## CdZnSe₂ (space group P3m1), -1% uniaxial strain along [1-100]
DFT (PBEsol) results
theoretical lowest direct band-gap energy E_dir: 0.610 eV
experiment: unstrained CdZnSe2 (alloy, F-43m): band gap = 2.1 eV (experimental value quoted from Adachi's 2009 compilation)

## TaSnTe₄ (space group P2/m)
PET-OMAD-S (machine-learned potential) results
remark: doubtful: it includes the strain energy of another functional's geometry
formation energy from the elements: -0.2 eV/atom

## NaCuO (space group P4/mmm)
rSCAN results
theoretical band gap: 0.8 eV

## Ce3ZrO8 (space group C2/m), -0.75% biaxial strain in the (100) plane
DFT (PBEsol) results
remark: doubtful
hole effective mass (harmonic mean over directions): 1.849 m₀

## WMoN₂ (space group Pmm2)
AM05 results
DOS within ~0.2 eV of EF: 0.504 states/eV per atom
mean Fermi velocity ⟨vF⟩: 5.650 10⁵ m/s

## Mg₈SSe₄Te₃ (space group P3m1)
DFT (PBE) results
theoretical band gap: 1.5 eV

## MgSnN₂ (space group P3m1)
DFT (PBEsol) results
cell length a: 3.420 angstrom
cell length c: 5.543 angstrom
density: 5.058 g cm⁻³
mean nearest-neighbor separation: 2.047 angstrom
d_min(Mg–first shell): 2.062 angstrom
longest Mg–neighbour distance in the first coordination sphere: 2.142 angstrom

## Co₃Au (space group Pm3̄m), +1.5% uniaxial strain along [111]
DFT (PBEsol) results
cell length a: 3.658 angstrom
density: 12.69 g cm⁻³
mean nearest-neighbor separation: 2.571 angstrom
d_min(Co–first shell): 2.571 angstrom
longest Co–neighbour distance in the first coordination sphere: 2.602 angstrom
mean ε_trans: -0.323 %

## AuHO₂, 2D form
PET-OMAD-S (machine-learned potential) results
remark: without LO-TO splitting
highest Γ-point phonon frequency: 1408 cm^-1

## AlGa₄As₅ (space group R3m)
GFN1-xTB (tight binding) results
Debye temperature ΘD from the average sound velocity: 286.2 K

## In₄Te₂SeS (space group P3m1), -0.5% uniaxial strain along [11-20]
hybrid DFT (HSE06) results
remark: doubtful: the step to a band edge, which was taken from another method's bands, may not hold here
theoretical band gap: 0.6 eV

## TiNb (space group Cmmm)
PET-OMat-S (machine-learned potential) results
formation energy from the elements: 0.0 eV/atom

## Rb₂BaZnF₆ (space group P4/mmm)
PET-MAD-S 1.6+D3(BJ) (machine-learned potential) results
average volume per atom: 20 Å³ per atom

## AuCuSn₂ (space group Imm2), -0.5% uniaxial strain along [010]
DFT (PBEsol) results
average volume per atom: 20 Å³ per atom

## HfSi3O8 (space group P3m1)
HSE06@PBE results
theoretical lowest direct band-gap energy E_dir: 6.181 eV

## In₄GaPSb₄ (space group Cm)
PET-MAD-S 1.6+D3(BJ) (machine-learned potential) results
remark: without LO-TO splitting
highest Γ-point phonon frequency: 300 cm^-1